First-principles data

crystal; space group; case; expt.; theory; result
Ba2NbN3; C2/c; -; -; DD-RSH-CAM with spin-orbit coupling; calculated band gap 3.34 eV
NdCo2Ge2; I4/mmm; -; -; r2SCAN; volume 16.7 Å³ per atom
Ru2Pt3; R-3m; -; -; r2SCAN; net magnetic moment 0.00 μB per atom
Ba4Mo3O10; I4/mmm; neutral molybdenum vacancy defect (v_Mo), Mo-rich; -; r2SCAN; formation energy 1.51 eV
TiAs2 (titanium diarsenide); Pnnm; (2 1 1)-oriented surface; -; r2SCAN; work function 4.52 eV
Sr16TiV7O32; P4/mmm; -; -; r²SCAN+U; volume 13.3 Å³ per atom
Sr6YIn(BO3)6; R-3; -; -; HSE06; formation energy -2.89 eV per atom
Sr2LaSbO6; P21/c; -; -; HSE06; volume 15.0 Å³ per atom
Bi7Zn16InV8O48; P1; -; -; r2SCAN; bulk modulus 87 GPa
BiSe2 (bismuth diselenide); R-3m; -; -; r²SCAN+D4; "barrier to sliding 4.53 meV/Å²; barrier to sliding, at the harder gap if there are two 4.53 meV/Å²"
Ti5NbC4; C2/m; interstitial B; -; r2SCAN; "binding energy of one added B atom 1.35 eV; volume that one added B atom takes up 4.9 Å³; change of the cell's net moment with one B atom added -2.8 μB"
Sn3GeO5; P21; substitutional gallium impurity at the germanium site (Ga_Ge); -; r²SCAN, against HSE06's band edges; "defect's deepest level, from the nearer band edge 0.22 eV; Ga's acceptor level above the valence-band top 0.22 eV"
cubic scandium(III) oxide; -; -; bulk modulus 189 GPa (powder, equation of state); r2SCAN; bulk modulus 182 GPa
CuZn2AlTe4; I-42m; -; -; HSE06+D3; formation energy -0.47 eV per atom
Sc3SbTe2; R-3m; -; -; r2SCAN; formation energy -1.29 eV per atom
Co20Al3B6; Fm-3m; -; -; PBEsol; bulk modulus 258 GPa
Y4Al2O9; P21/c; compare: mixture; volume 13.60 Å³/atom (293 K, diffraction); PBEsol; "volume in PBEsol 13.42 Å³ per atom; formation energy in PBEsol -3.460 eV per atom"
Cu16CoGa15Se24S8; P1; -; -; r2SCAN; calculated band gap 0.00 eV
Ga(IO3)3 (gallium(III) iodate); P63; -; band gap 3.94 eV (powder, optical measurement); QSGW; calculated band gap 6.96 eV
PaSbO5; C2/c; -; -; r2SCAN; volume 14.2 Å³ per atom
L10 PtCd; -; (1 0 1)-oriented surface; -; r2SCAN; work function 4.68 eV
YScO3; Pnma; -; YScO3 (phase not stated): band gap 5.8 eV (film, co-sputtered on Ge); HSE06; "calculated least direct gap 6.33 eV; calculated band gap with spin-orbit coupling 6.32 eV"
Ba2ScSbO6; Fm-3m; -; -; r²SCAN+rVV10; volume 13.8 Å³ per atom
Cu5Au7; C2/m; (4 0 -1)-oriented surface; -; r2SCAN; work function 4.85 eV
Sr3SnCl8; I4/mmm; -; -; r2SCAN; bulk modulus 39 GPa
LaSnBi; Cmcm; (1 3 0)-oriented surface; -; r²SCAN+rVV10; work function 3.78 eV
LaGeSe3; P21/c; -; -; DD-r²SCANH with spin-orbit coupling; excess of the least direct gap over the band gap by DD-r2SCANH 0.24 eV
V2FeB2; P4/mbm; (201) surface, slab: large; -; RPBE; "adsorption energy of H by RPBE -0.65 eV; adsorption energy of S by RPBE -2.06 eV; adsorption energy of H less that of S by RPBE 1.41 eV"
LiGeTaO5; P21/c; -; -; r2SCAN; formation energy -2.52 eV per atom
SrIn2O4 (strontium indium oxide); Pnma; (0 0 1)-oriented surface; -; the study of adsorption in HSE06+D4 (starting from r²SCAN+rVV10's structures); adsorption energy of CO by HSE06+D4 -0.54 eV
BaNiAl4; Cmcm; -; -; r2SCAN; "density 4.17 g/cm³; energy above competing phases 177 meV/atom; cohesive energy 3.77 eV/atom; states at Fermi level 0.35 per eV per atom"
Y3InN2; P63/mmc; (10-12)-oriented surface; -; r²SCAN+rVV10; work function 3.05 eV